{"formula": "YAuSn", "sg": "P6_3mc, No. 186", "xc": "PBEsol", "calculated bandgap energy [eV]": 0.00}
{"formula": "ZrTaCN", "sg": "P4/mmm, No. 123", "xc": "PBEsol", "calculated bandgap energy [eV]": 0.00}
{"formula": "niobium disulfide", "case": "two-dimensional crystal, parallel bilayer, S-on-Nb stacking", "xc": "PBE+D3(BJ)", "calculated bandgap energy [eV]": 0.00}
{"formula": "yttrium niobate", "sg": "I-4m2, No. 119", "xc": "optB88-vdW", "calculated bandgap energy [eV]": 1.97, "expt.": "YNbO4 (monoclinic fergusonite, C2/c): band gap 4.55 eV (powder, UV-vis diffuse reflectance)"}